Simulation summary

ordered Sn0.5Ge0.5Te [R3m] | r2SCAN | aa component of the lattice thermal conductivity tensor at room temperature (BTE with r2SCAN force constants) 1.50 W/mK | lattice thermal conductivity along the b axis at room temperature (BTE, r2SCAN) 1.50 W/mK | lattice thermal conductivity along the c axis at room temperature (BTE, r2SCAN) 0.86 W/mK | phonon mean free path at 50% cumulative lattice thermal conductivity at room temperature (BTE, r2SCAN) 12.0 nm | isotopically pure average lattice thermal conductivity at room temperature (r2SCAN, BTE) 1.29 W/mK | Γ_4ph/Γ_total of heat-carrying phonons at room temperature (r2SCAN, BTE) 13.5 %
Ga4SnSb2Te [I-42m] | r2SCAN+rVV10 | aa component of the lattice thermal conductivity tensor at room temperature (BTE with r2SCAN force constants) 14.89 W/mK | lattice thermal conductivity along the b axis at room temperature (BTE, r2SCAN) 14.89 W/mK | lattice thermal conductivity along the c axis at room temperature (BTE, r2SCAN) 13.39 W/mK | phonon mean free path at 50% cumulative lattice thermal conductivity at room temperature (BTE, r2SCAN) 192.9 nm | isotopically pure average lattice thermal conductivity at room temperature (r2SCAN, BTE) 14.65 W/mK | Γ_4ph/Γ_total of heat-carrying phonons at room temperature (r2SCAN, BTE) 12.6 %
LiGaGe2N4 [Pc] | r2SCAN | aa component of the lattice thermal conductivity tensor at room temperature (BTE with r2SCAN force constants) 62.78 W/mK | lattice thermal conductivity along the b axis at room temperature (BTE, r2SCAN) 61.65 W/mK | lattice thermal conductivity along the c axis at room temperature (BTE, r2SCAN) 69.18 W/mK | phonon mean free path at 50% cumulative lattice thermal conductivity at room temperature (BTE, r2SCAN) 305.5 nm | isotopically pure average lattice thermal conductivity at room temperature (r2SCAN, BTE) 71.40 W/mK | Γ_4ph/Γ_total of heat-carrying phonons at room temperature (r2SCAN, BTE) 1.9 %
Sr2CaP2 [Cmc2_1] | r2SCAN+rVV10 | aa component of the lattice thermal conductivity tensor at room temperature (BTE with r2SCAN force constants) 2.36 W/mK | lattice thermal conductivity along the b axis at room temperature (BTE, r2SCAN) 1.76 W/mK | lattice thermal conductivity along the c axis at room temperature (BTE, r2SCAN) 1.80 W/mK | phonon mean free path at 50% cumulative lattice thermal conductivity at room temperature (BTE, r2SCAN) 41.0 nm | isotopically pure average lattice thermal conductivity at room temperature (r2SCAN, BTE) 1.98 W/mK | Γ_4ph/Γ_total of heat-carrying phonons at room temperature (r2SCAN, BTE) 4.8 %
Ga2Te5 [Pnnm] | r2SCAN+rVV10 | aa component of the lattice thermal conductivity tensor at room temperature (BTE with r2SCAN force constants) 2.13 W/mK | lattice thermal conductivity along the b axis at room temperature (BTE, r2SCAN) 1.60 W/mK | lattice thermal conductivity along the c axis at room temperature (BTE, r2SCAN) 4.91 W/mK | phonon mean free path at 50% cumulative lattice thermal conductivity at room temperature (BTE, r2SCAN) 24.2 nm | isotopically pure average lattice thermal conductivity at room temperature (r2SCAN, BTE) 2.92 W/mK | Γ_4ph/Γ_total of heat-carrying phonons at room temperature (r2SCAN, BTE) 7.9 %
monoclinic ZrO2 [P2_1/c] | r2SCAN | aa component of the lattice thermal conductivity tensor at room temperature (BTE with r2SCAN force constants) 9.85 W/mK | lattice thermal conductivity along the b axis at room temperature (BTE, r2SCAN) 11.65 W/mK | lattice thermal conductivity along the c axis at room temperature (BTE, r2SCAN) 9.04 W/mK | phonon mean free path at 50% cumulative lattice thermal conductivity at room temperature (BTE, r2SCAN) 25.1 nm | isotopically pure average lattice thermal conductivity at room temperature (r2SCAN, BTE) 10.37 W/mK | Γ_4ph/Γ_total of heat-carrying phonons at room temperature (r2SCAN, BTE) 4.4 % [expt.: thermal conductivity = 7.1 W/(m K) (monoclinic, ceramic, 298 K), thermal conductivity = 7.1 W/(m K) (monoclinic, ceramic, 298 K, undoped)]
Mg2CdO3 [P-3m1] | r2SCAN | aa component of the lattice thermal conductivity tensor at room temperature (BTE with r2SCAN force constants) 11.67 W/mK | lattice thermal conductivity along the b axis at room temperature (BTE, r2SCAN) 11.67 W/mK | lattice thermal conductivity along the c axis at room temperature (BTE, r2SCAN) 8.01 W/mK | phonon mean free path at 50% cumulative lattice thermal conductivity at room temperature (BTE, r2SCAN) 14.9 nm | isotopically pure average lattice thermal conductivity at room temperature (r2SCAN, BTE) 10.80 W/mK | Γ_4ph/Γ_total of heat-carrying phonons at room temperature (r2SCAN, BTE) 7.1 %
spinel Co3Se4 | r2SCAN (remark: without scattering by spins) | aa component of the lattice thermal conductivity tensor at room temperature (BTE with r2SCAN force constants) 16.87 W/mK | lattice thermal conductivity along the b axis at room temperature (BTE, r2SCAN) 16.87 W/mK | lattice thermal conductivity along the c axis at room temperature (BTE, r2SCAN) 16.87 W/mK | isotopically pure average lattice thermal conductivity at room temperature (r2SCAN, BTE) 17.64 W/mK | max. principal κL (300 K, BTE, r2SCAN) 16.87 W/mK
ordered Ga0.2Al0.8Sb [Imm2] | r2SCAN+rVV10 | aa component of the lattice thermal conductivity tensor at room temperature (BTE with r2SCAN force constants) 41.49 W/mK | lattice thermal conductivity along the b axis at room temperature (BTE, r2SCAN) 32.52 W/mK | lattice thermal conductivity along the c axis at room temperature (BTE, r2SCAN) 36.70 W/mK | phonon mean free path at 50% cumulative lattice thermal conductivity at room temperature (BTE, r2SCAN) 735.6 nm | isotopically pure average lattice thermal conductivity at room temperature (r2SCAN, BTE) 37.61 W/mK | Γ_4ph/Γ_total of heat-carrying phonons at room temperature (r2SCAN, BTE) 16.6 %
Ga4GeSb2Se [I-42m] | r2SCAN+rVV10 | aa component of the lattice thermal conductivity tensor at room temperature (BTE with r2SCAN force constants) 10.28 W/mK | lattice thermal conductivity along the b axis at room temperature (BTE, r2SCAN) 10.28 W/mK | lattice thermal conductivity along the c axis at room temperature (BTE, r2SCAN) 9.36 W/mK | phonon mean free path at 50% cumulative lattice thermal conductivity at room temperature (BTE, r2SCAN) 99.8 nm | isotopically pure average lattice thermal conductivity at room temperature (r2SCAN, BTE) 10.15 W/mK | Γ_4ph/Γ_total of heat-carrying phonons at room temperature (r2SCAN, BTE) 10.7 %
BaAu2SnS4 [I222] | r2SCAN+rVV10 | aa component of the lattice thermal conductivity tensor at room temperature (BTE with r2SCAN force constants) 1.69 W/mK | lattice thermal conductivity along the b axis at room temperature (BTE, r2SCAN) 0.65 W/mK | lattice thermal conductivity along the c axis at room temperature (BTE, r2SCAN) 1.29 W/mK | phonon mean free path at 50% cumulative lattice thermal conductivity at room temperature (BTE, r2SCAN) 14.0 nm | isotopically pure average lattice thermal conductivity at room temperature (r2SCAN, BTE) 1.22 W/mK | Γ_4ph/Γ_total of heat-carrying phonons at room temperature (r2SCAN, BTE) 13.7 %
Cd3ZnSe4 [P-43m] | r2SCAN+rVV10 | aa component of the lattice thermal conductivity tensor at room temperature (BTE with r2SCAN force constants) 4.99 W/mK | lattice thermal conductivity along the b axis at room temperature (BTE, r2SCAN) 4.99 W/mK | lattice thermal conductivity along the c axis at room temperature (BTE, r2SCAN) 4.99 W/mK | phonon mean free path at 50% cumulative lattice thermal conductivity at room temperature (BTE, r2SCAN) 104.6 nm | isotopically pure average lattice thermal conductivity at room temperature (r2SCAN, BTE) 5.06 W/mK | Γ_4ph/Γ_total of heat-carrying phonons at room temperature (r2SCAN, BTE) 28.0 %
MgAl2SiAs4 [Cmcm] | r2SCAN | aa component of the lattice thermal conductivity tensor at room temperature (BTE with r2SCAN force constants) 10.78 W/mK | lattice thermal conductivity along the b axis at room temperature (BTE, r2SCAN) 9.72 W/mK | lattice thermal conductivity along the c axis at room temperature (BTE, r2SCAN) 15.59 W/mK | phonon mean free path at 50% cumulative lattice thermal conductivity at room temperature (BTE, r2SCAN) 112.7 nm | isotopically pure average lattice thermal conductivity at room temperature (r2SCAN, BTE) 12.08 W/mK | Γ_4ph/Γ_total of heat-carrying phonons at room temperature (r2SCAN, BTE) 12.0 %
NaSrLaZn3O6 [P2_12_12_1] | r2SCAN | aa component of the lattice thermal conductivity tensor at room temperature (BTE with r2SCAN force constants) 2.51 W/mK | lattice thermal conductivity along the b axis at room temperature (BTE, r2SCAN) 2.34 W/mK | lattice thermal conductivity along the c axis at room temperature (BTE, r2SCAN) 1.99 W/mK | phonon mean free path at 50% cumulative lattice thermal conductivity at room temperature (BTE, r2SCAN) 24.5 nm | isotopically pure average lattice thermal conductivity at room temperature (r2SCAN, BTE) 2.30 W/mK | Γ_4ph/Γ_total of heat-carrying phonons at room temperature (r2SCAN, BTE) 9.8 %
Rb2Na2Sn2Sb2BrCl [P-3m1] | r2SCAN+rVV10 | aa component of the lattice thermal conductivity tensor at room temperature (BTE with r2SCAN force constants) 1.48 W/mK | lattice thermal conductivity along the b axis at room temperature (BTE, r2SCAN) 1.48 W/mK | lattice thermal conductivity along the c axis at room temperature (BTE, r2SCAN) 0.78 W/mK | phonon mean free path at 50% cumulative lattice thermal conductivity at room temperature (BTE, r2SCAN) 11.3 nm | isotopically pure average lattice thermal conductivity at room temperature (r2SCAN, BTE) 1.26 W/mK | Γ_4ph/Γ_total of heat-carrying phonons at room temperature (r2SCAN, BTE) 15.7 %
BaAu2SiSe4 [I222] | r2SCAN+rVV10 | aa component of the lattice thermal conductivity tensor at room temperature (BTE with r2SCAN force constants) 1.62 W/mK | lattice thermal conductivity along the b axis at room temperature (BTE, r2SCAN) 0.51 W/mK | lattice thermal conductivity along the c axis at room temperature (BTE, r2SCAN) 1.06 W/mK | phonon mean free path at 50% cumulative lattice thermal conductivity at room temperature (BTE, r2SCAN) 10.4 nm | isotopically pure average lattice thermal conductivity at room temperature (r2SCAN, BTE) 1.07 W/mK | Γ_4ph/Γ_total of heat-carrying phonons at room temperature (r2SCAN, BTE) 13.5 %
Ba2MgO3 [C2/c] | r2SCAN | aa component of the lattice thermal conductivity tensor at room temperature (BTE with r2SCAN force constants) 2.20 W/mK | lattice thermal conductivity along the b axis at room temperature (BTE, r2SCAN) 1.79 W/mK | lattice thermal conductivity along the c axis at room temperature (BTE, r2SCAN) 2.18 W/mK | phonon mean free path at 50% cumulative lattice thermal conductivity at room temperature (BTE, r2SCAN) 27.0 nm | isotopically pure average lattice thermal conductivity at room temperature (r2SCAN, BTE) 2.06 W/mK | Γ_4ph/Γ_total of heat-carrying phonons at room temperature (r2SCAN, BTE) 9.6 %
Al2WO6 [P-31m] | r2SCAN | aa component of the lattice thermal conductivity tensor at room temperature (BTE with r2SCAN force constants) 21.39 W/mK | lattice thermal conductivity along the b axis at room temperature (BTE, r2SCAN) 21.39 W/mK | lattice thermal conductivity along the c axis at room temperature (BTE, r2SCAN) 25.80 W/mK | phonon mean free path at 50% cumulative lattice thermal conductivity at room temperature (BTE, r2SCAN) 66.4 nm | isotopically pure average lattice thermal conductivity at room temperature (r2SCAN, BTE) 23.10 W/mK | Γ_4ph/Γ_total of heat-carrying phonons at room temperature (r2SCAN, BTE) 2.2 %
monoclinic Cu2GeS3 [Cc] | r2SCAN | aa component of the lattice thermal conductivity tensor at room temperature (BTE with r2SCAN force constants) 6.18 W/mK | lattice thermal conductivity along the b axis at room temperature (BTE, r2SCAN) 5.95 W/mK | lattice thermal conductivity along the c axis at room temperature (BTE, r2SCAN) 6.14 W/mK | phonon mean free path at 50% cumulative lattice thermal conductivity at room temperature (BTE, r2SCAN) 136.5 nm | isotopically pure average lattice thermal conductivity at room temperature (r2SCAN, BTE) 6.05 W/mK | Γ_4ph/Γ_total of heat-carrying phonons at room temperature (r2SCAN, BTE) 13.0 % [expt.: thermal conductivity = 1.2 W/(m K) (polycrystal, 298 K)]
MgSnN2 [Pna2_1] | r2SCAN+rVV10 | aa component of the lattice thermal conductivity tensor at room temperature (BTE with r2SCAN force constants) 43.74 W/mK | lattice thermal conductivity along the b axis at room temperature (BTE, r2SCAN) 41.98 W/mK | lattice thermal conductivity along the c axis at room temperature (BTE, r2SCAN) 49.32 W/mK | phonon mean free path at 50% cumulative lattice thermal conductivity at room temperature (BTE, r2SCAN) 377.5 nm | isotopically pure average lattice thermal conductivity at room temperature (r2SCAN, BTE) 49.97 W/mK | Γ_4ph/Γ_total of heat-carrying phonons at room temperature (r2SCAN, BTE) 2.5 %
scheelite-type YAsO4 [I4_1/a] | r2SCAN | aa component of the lattice thermal conductivity tensor at room temperature (BTE with r2SCAN force constants) 13.05 W/mK | lattice thermal conductivity along the b axis at room temperature (BTE, r2SCAN) 13.05 W/mK | lattice thermal conductivity along the c axis at room temperature (BTE, r2SCAN) 8.85 W/mK | phonon mean free path at 50% cumulative lattice thermal conductivity at room temperature (BTE, r2SCAN) 29.3 nm | isotopically pure average lattice thermal conductivity at room temperature (r2SCAN, BTE) 11.66 W/mK | Γ_4ph/Γ_total of heat-carrying phonons at room temperature (r2SCAN, BTE) 2.7 %
WO2 [Pbcn] | r2SCAN (remark: without scattering by electrons) | aa component of the lattice thermal conductivity tensor at room temperature (BTE with r2SCAN force constants) 20.83 W/mK | lattice thermal conductivity along the b axis at room temperature (BTE, r2SCAN) 19.17 W/mK | lattice thermal conductivity along the c axis at room temperature (BTE, r2SCAN) 20.38 W/mK | isotopically pure average lattice thermal conductivity at room temperature (r2SCAN, BTE) 20.28 W/mK | max. principal κL (300 K, BTE, r2SCAN) 20.83 W/mK
AlAsO4 [I-4] | r2SCAN | aa component of the lattice thermal conductivity tensor at room temperature (BTE with r2SCAN force constants) 8.39 W/mK | lattice thermal conductivity along the b axis at room temperature (BTE, r2SCAN) 8.39 W/mK | lattice thermal conductivity along the c axis at room temperature (BTE, r2SCAN) 5.42 W/mK | phonon mean free path at 50% cumulative lattice thermal conductivity at room temperature (BTE, r2SCAN) 13.7 nm | isotopically pure average lattice thermal conductivity at room temperature (r2SCAN, BTE) 7.40 W/mK | Γ_4ph/Γ_total of heat-carrying phonons at room temperature (r2SCAN, BTE) 43.9 %
Zn2SnGeAs4 [I-4] | r2SCAN | aa component of the lattice thermal conductivity tensor at room temperature (BTE with r2SCAN force constants) 15.52 W/mK | lattice thermal conductivity along the b axis at room temperature (BTE, r2SCAN) 15.52 W/mK | lattice thermal conductivity along the c axis at room temperature (BTE, r2SCAN) 16.24 W/mK | phonon mean free path at 50% cumulative lattice thermal conductivity at room temperature (BTE, r2SCAN) 219.9 nm | isotopically pure average lattice thermal conductivity at room temperature (r2SCAN, BTE) 16.15 W/mK | Γ_4ph/Γ_total of heat-carrying phonons at room temperature (r2SCAN, BTE) 8.3 %
InAl2Sb3 [Cc] | r2SCAN+rVV10 | aa component of the lattice thermal conductivity tensor at room temperature (BTE with r2SCAN force constants) 16.32 W/mK | lattice thermal conductivity along the b axis at room temperature (BTE, r2SCAN) 14.86 W/mK | lattice thermal conductivity along the c axis at room temperature (BTE, r2SCAN) 15.21 W/mK | phonon mean free path at 50% cumulative lattice thermal conductivity at room temperature (BTE, r2SCAN) 545.6 nm | isotopically pure average lattice thermal conductivity at room temperature (r2SCAN, BTE) 15.77 W/mK | Γ_4ph/Γ_total of heat-carrying phonons at room temperature (r2SCAN, BTE) 13.0 %
hexagonal YGaO3 [P63cm] | r2SCAN | aa component of the lattice thermal conductivity tensor at room temperature (BTE with r2SCAN force constants) 9.55 W/mK | lattice thermal conductivity along the b axis at room temperature (BTE, r2SCAN) 9.55 W/mK | lattice thermal conductivity along the c axis at room temperature (BTE, r2SCAN) 14.72 W/mK | phonon mean free path at 50% cumulative lattice thermal conductivity at room temperature (BTE, r2SCAN) 103.7 nm | isotopically pure average lattice thermal conductivity at room temperature (r2SCAN, BTE) 11.38 W/mK | Γ_4ph/Γ_total of heat-carrying phonons at room temperature (r2SCAN, BTE) 3.4 %
AgZn2BO4 [I-42m] | r2SCAN | aa component of the lattice thermal conductivity tensor at room temperature (BTE with r2SCAN force constants) 7.32 W/mK | lattice thermal conductivity along the b axis at room temperature (BTE, r2SCAN) 7.32 W/mK | lattice thermal conductivity along the c axis at room temperature (BTE, r2SCAN) 5.32 W/mK | phonon mean free path at 50% cumulative lattice thermal conductivity at room temperature (BTE, r2SCAN) 42.4 nm | isotopically pure average lattice thermal conductivity at room temperature (r2SCAN, BTE) 6.82 W/mK | Γ_4ph/Γ_total of heat-carrying phonons at room temperature (r2SCAN, BTE) 12.9 %
Pb4Sn2TaAsO13 [Pc] | r2SCAN | aa component of the lattice thermal conductivity tensor at room temperature (BTE with r2SCAN force constants) 1.23 W/mK | lattice thermal conductivity along the b axis at room temperature (BTE, r2SCAN) 1.18 W/mK | lattice thermal conductivity along the c axis at room temperature (BTE, r2SCAN) 1.19 W/mK | phonon mean free path at 50% cumulative lattice thermal conductivity at room temperature (BTE, r2SCAN) 1.7 nm | isotopically pure average lattice thermal conductivity at room temperature (r2SCAN, BTE) 1.20 W/mK | Γ_4ph/Γ_total of heat-carrying phonons at room temperature (r2SCAN, BTE) 16.0 %
ordered ZnTe0.25Se0.75 [P-43m] | r2SCAN+rVV10 | aa component of the lattice thermal conductivity tensor at room temperature (BTE with r2SCAN force constants) 13.91 W/mK | lattice thermal conductivity along the b axis at room temperature (BTE, r2SCAN) 13.91 W/mK | lattice thermal conductivity along the c axis at room temperature (BTE, r2SCAN) 13.91 W/mK | phonon mean free path at 50% cumulative lattice thermal conductivity at room temperature (BTE, r2SCAN) 171.1 nm | isotopically pure average lattice thermal conductivity at room temperature (r2SCAN, BTE) 14.47 W/mK | Γ_4ph/Γ_total of heat-carrying phonons at room temperature (r2SCAN, BTE) 17.0 %
Ag3CuSi2Te6 [P1] | r2SCAN+rVV10 | aa component of the lattice thermal conductivity tensor at room temperature (BTE with r2SCAN force constants) 0.53 W/mK | lattice thermal conductivity along the b axis at room temperature (BTE, r2SCAN) 0.55 W/mK | lattice thermal conductivity along the c axis at room temperature (BTE, r2SCAN) 0.57 W/mK | phonon mean free path at 50% cumulative lattice thermal conductivity at room temperature (BTE, r2SCAN) 16.4 nm | isotopically pure average lattice thermal conductivity at room temperature (r2SCAN, BTE) 0.55 W/mK | Γ_4ph/Γ_total of heat-carrying phonons at room temperature (r2SCAN, BTE) 25.2 %
2H-WSe2 | r2SCAN+D4 | aa component of the lattice thermal conductivity tensor at room temperature (BTE with r2SCAN force constants) 57.11 W/mK | lattice thermal conductivity along the b axis at room temperature (BTE, r2SCAN) 57.11 W/mK | lattice thermal conductivity along the c axis at room temperature (BTE, r2SCAN) 2.24 W/mK | Γ_4ph/Γ_total of heat-carrying phonons at room temperature (r2SCAN, BTE) 2.3 % | phonon mean free path at 50% cumulative lattice thermal conductivity at room temperature (BTE, r2SCAN) 150.2 nm | isotopically pure average lattice thermal conductivity at room temperature (r2SCAN, BTE) 41.69 W/mK [expt.: thermal conductivity = 40 W/(m K) (in the basal plane, 295 K, time-domain thermoreflectance), thermal conductivity = 2.2 W/(m K) (along c, 295 K, time-domain thermoreflectance)]
Ba2Sn3O8 [C2/m] | r2SCAN | aa component of the lattice thermal conductivity tensor at room temperature (BTE with r2SCAN force constants) 5.24 W/mK | lattice thermal conductivity along the b axis at room temperature (BTE, r2SCAN) 6.52 W/mK | lattice thermal conductivity along the c axis at room temperature (BTE, r2SCAN) 8.01 W/mK | phonon mean free path at 50% cumulative lattice thermal conductivity at room temperature (BTE, r2SCAN) 62.1 nm | isotopically pure average lattice thermal conductivity at room temperature (r2SCAN, BTE) 6.63 W/mK | Γ_4ph/Γ_total of heat-carrying phonons at room temperature (r2SCAN, BTE) 3.3 %